DFT results

According to HSEsol, orthorhombic ZnAs has a V/N of 19 Å3/atom. Measurements on ZnAs (Pbca) find a volume of 19.46 Å³/atom (100 K, diffraction).

At the r²SCAN level, Sr3PdP4 (Immm, No. 71) shows an E_form of -1.1 eV/atom.

At the HSE06 with spin-orbit coupling where it matters, at 300 K level, BaTe3O7 (P21/c, No. 14) shows a valence-band DOS effective mass md* from HSE06 of 16.05 m_0 and a density of states effective mass for electrons mde with the HSE06 hybrid functional of 4.24 m_0.

According to HSE06, CrSF (Pmmn, No. 59) has a calculated VBM–CBM gap of 1.6 eV.

According to r²SCAN+rVV10, Cu2CdGeTe2Se2 (C2, No. 5) has a V/N of 25 Å3/atom.

According to Eliashberg theory (on r²SCAN's linear response, with PBEsol's spin-orbit correction), HfNbC2 (R-3m, No. 166) has a Sommerfeld coefficient γ (r2SCAN, SOC-corrected where applicable) of 4.66 mJ/(mol K²), an anisotropic Eliashberg Tc (r2SCAN, with any spin-orbit correction) of 6.3 K, an electron-phonon mass enhancement parameter λ of 0.63, an isotropic Eliashberg Tc of 5.9 K, a spread of the SC gap Δ(k) over the FS (r2SCAN, incl. any SOC correction) of 34 % and a London magnetic penetration depth of the defect-free crystal (r2SCAN plus any SOC correction) of 43 nm.

At the r²SCAN level, the Sc2Co2Al (112) surface (Immm, No. 71) shows a vacuum work function of 3.9 eV.

At the r²SCAN level, the Hg2BeTe3 (100) surface (Cmc21, No. 36) shows a VBM depth below vacuum of 5.2 eV.

According to r²SCAN+U, Ni18MnO20 (I4/mmm, No. 139) has a maximum local magnetic moment of 2.66 Bohr magnetons, a Js of 0.10 T and an energy change from FM to the most stable non-FM ordering of -99 meV per magnetic atom.

At the r²SCAN level, Li2ZnSiTe4 (I-42m) shows a crystallographic density Dx of 4.44 g/cc, a decomposition energy (negative if stable) of 27 meV atom⁻¹ and a cohesive energy per atom of 2.91 eV/atom.

At the r²SCANh level, Zr3TiSn4O12 (Pm, No. 6) shows a high-frequency dielectric constant ε∞ of 5.34, a frequency of the lowest Γ-point optical mode of 57 cm^-1 and a highest optical phonon frequency for q → 0 including the nonanalytic term of 767 cm^-1.

According to r²SCAN, for the best-conducting or the mean polarisation, AgCr2Te4 (Fd-3m, No. 227) (remark: above a zero of ε1 at 0.68 eV that is too damped to count) has a ħω_p of the lowest plasmon (most conductive polarisation or polarisation average) of 16.42 eV.

At the Boltzmann equation in r²SCAN level, Mg3NiO4 (Pm-3m, No. 221) (remark: without scattering by spins) shows a lattice thermal conductivity anisotropy ratio κ_max/κ_min at 300 K (BTE, r2SCAN) of 1.00, a worst-direction phonon thermal conductivity kph at 300 K (Boltzmann transport, r2SCAN) of 39.43 W m-1 K-1 and a direction-averaged lattice contribution to the thermal conductivity at 300 K from Boltzmann transport theory at the r2SCAN level of 39.43 W m-1 K-1.

According to r²SCAN, La9Co2Sn3 (P-3m1, No. 164) has a modulus of elasticity in shear of 23 GPa and a modulus of elasticity in tension of 59 GPa.

According to Boltzmann equation in r²SCAN+rVV10, with In's mass set to 69.7, CdIn2Se4 (I-42m, No. 121) (temperature: 300, mass of: In, mass: 69.7) has an average lattice thermal conductivity at 300 K (BTE, r2SCAN) with the atomic mass of one element changed of 4.30 W m-1 K-1, a lattice thermal conductivity along the most conductive direction at 300 K (BTE, r2SCAN, atomic mass of one element changed) of 4.80 W m-1 K-1, a minimum over directions of the lattice thermal conductivity κl at 300 K from r2SCAN Boltzmann transport with mass substitution on one element of 3.29 W m-1 K-1, a ratio of κph along the most conductive direction to that along the least conductive at 300 K with one element assigned a different mass (Boltzmann transport, r²SCAN meta-GGA) of 1.46, a direction-averaged κL at 300 K without isotope scattering (r2SCAN phonon BTE, modified atomic mass for one element) of 4.37 W m-1 K-1 and a r²SCAN BTE mode-averaged phonon linewidth normalized by frequency at 300 K with mass substitution on one element of 1.18 %.

At the r²SCAN level, the (102) surface of MgCdZn2S4 (I-4) shows a surface formation energy of 0.6 J/m².

According to r²SCAN, the Pd2NbAl (110) surface (P4/mmm, No. 123) has a surface formation energy of 1.8 J/m².

According to HSE06, on the structure from r²SCAN+U, NaCo2(SeO4)2(OH)·H2O (Cm, No. 8) has a high-frequency dielectric constant ε∞ of 2.93.

According to r²SCAN, the (310) surface of Ca3CdTe4 (P-43m) has a surface formation energy of 0.5 J/m².

According to r²SCAN, CuAsSe (Pmn21, No. 31) has a V/N of 19 Å3/atom. In the lab, CuAsSe (Pbcn) shows a volume of 21.29 Å³/atom (diffraction).

According to G0W0@r²SCAN, Zr4RhAg (P4/mmm, No. 123) has a G0W0 quasiparticle lifetime of electrons 2 eV above the Fermi level of 5.8 fs, an electron IMFP at 2 eV (G0W0) of 1.8 nm, an electron IMFP at 5 eV (G0W0) of 0.5 nm, a τh at 2 eV (G₀W₀) of 3.9 fs and a hole λ_inel (2 eV, G₀W₀) of 1.3 nm.

At the r²SCAN+rVV10 level, the (110) surface of Na5AsSe4Br2 (Amm2) shows a surface formation energy of 0.4 J/m².

According to strained cells' levels (r²SCAN, without spin-orbit coupling), alpha-GeSe (temperature: 600, bands: hse06, carriers: holes, doping: 19) has a hole deformation potential Ξh of 3.4 eV.

According to a photodiode's simulation (drift-diffusion, with HSE06's gap and AMSET on r²SCAN's bands), Sr2YAg5Se6 (C2/m) has a photodiode f_3dB of 2.38 GHz, a bandwidth-efficiency product of 2.38 GHz, a J_sat of 196.6 A/cm² and a quantum efficiency at a wavelength of 355 nm of 100 %.